At the r2SCAN+U level, Cs8Mo3O12(AsO4) in P-1 (remark: the magnetic order is undecided) shows a largest local moment of 0.44 Bohr magnetons, a Js of 0.02 T and an E(lowest non-FM order) − E(FM) of 0.0 meV per magnetic atom.
At the HSE06 level, LaMn3(SeO2F)(SeO3)7 in P1, triclinic (remark: the magnetic order is undecided) shows a largest local moment of 2.60 Bohr magnetons, a Js of 0.06 T and an E(lowest non-FM order) − E(FM) of -1 meV per magnetic atom.
At the r2SCAN level, Cu3Nb4O11 in R-3c, rhombohedral (remark: the magnetic order is undecided) shows a largest local moment of 0.20 Bohr magnetons, a Js of 0.05 T, an absolute value of the spin polarization at EF of 51 % and an E(lowest non-FM order) − E(FM) of 2 meV per magnetic atom.
According to r2SCAN, MnPt in P4/mmm has a largest local moment of 4.04 Bohr magnetons, a Js of 0.00 T, an absolute value of the spin polarization at EF of 0.00 % and an E(lowest non-FM order) − E(FM) of -185 meV per magnetic atom. In experiments on it, the ordered moment is 4.3 μB (powder, for Mn, 295 K, neutron diffraction).
According to HSE06, Bi12NiGa11O48 in Cmmm has a largest local moment of 0.96 Bohr magnetons and a Js of 0.01 T.
At the r2SCAN level, CaSc8In22TcS48 in R3 (remark: the magnetic order is undecided) shows a largest local moment of 1.98 Bohr magnetons, a Js of 0.02 T and an E(lowest non-FM order) − E(FM) of 0.0 meV per magnetic atom.
At the r2SCAN level, Ti2OsO6 in Pbcn, orthorhombic shows a largest local moment of 0.99 Bohr magnetons, a Js of 0.00 T and an E(lowest non-FM order) − E(FM) of -6 meV per magnetic atom.
At the r2SCAN+U level, CuRu2O6 in Immm, orthorhombic shows a largest local moment of 1.11 Bohr magnetons and a Js of 0.00 T.
At the r2SCANh level, Ti3Sn12OsO32 in Fmmm, orthorhombic (remark: the magnetic order is undecided) shows a largest local moment of 1.03 Bohr magnetons and a Js of 0.04 T.
According to r2SCAN+rVV10, nickel chromate in Cmcm, orthorhombic has a largest local moment of 1.56 Bohr magnetons, a Js of 0.00 T and an E(lowest non-FM order) − E(FM) of -16 meV per magnetic atom.
According to r2SCAN, Ag8Ru8O27 in R3m has a largest local moment of 1.27 Bohr magnetons, a Js of 0.27 T, an absolute value of the spin polarization at EF of 85 % and an E(lowest non-FM order) − E(FM) of -17 meV per magnetic atom.
At the r2SCAN level, Fe7Ni8Ge8 in F-43m, cubic shows a largest local moment of 3.13 Bohr magnetons, a Js of 0.84 T, an absolute value of the spin polarization at EF of 100 % and an E(lowest non-FM order) − E(FM) of 62 meV per magnetic atom.